DFT results

According to DFT (PBEsol), cubic Tl$_3$TaSe$_4$ in I$\bar{4}$3m (remark: without LO-TO splitting) has a highest zone-center phonon of 274 cm-1.
According to DFT (r2SCAN), 4H-ZnS has a volume of 20 Å³/atom. Experimentally, it has a volume of 19.81 Å³/atom (4-layer polytype, diffraction).
At the hybrid DFT (HSE06) level, CuPt-type InAlP$_2$ (uniaxially strained by +2% along [0001]) shows a calculated smallest direct gap of 2.229 eV. Experiment gives Al0.5In0.5P (alloy, F-43m) a smallest direct gap of 2.69 eV (film, 5 K).
According to DFT (PBEsol), BaPdO3 in P63mc (remark: doubtful) has a hole mass (harmonic mean over directions) of 3.166 m_e.
At the r²SCAN+SOC level, orthorhombic MgCd$_2$SSe$_2$ in Cmc2$_1$ shows an electron effective mass of 0.17 m_e.
At the hybrid DFT (HSE06) level, monoclinic AuAsTe$_4$ in C2/m (under an applied pressure of 1.5 GPa) shows a density of states within about 0.2 eV of the Fermi level of 0.453 states/eV per atom.
At the SevenNet-0 (machine-learned potential) level, monoclinic CsNaZnO$_2$ in C2/c shows a formation energy of -1.4 eV/atom.
At the DFT (r2SCAN) level, rhombohedral InBiTe$_2$ in R$\bar{3}$m shows a formation energy of -0.3 eV/atom.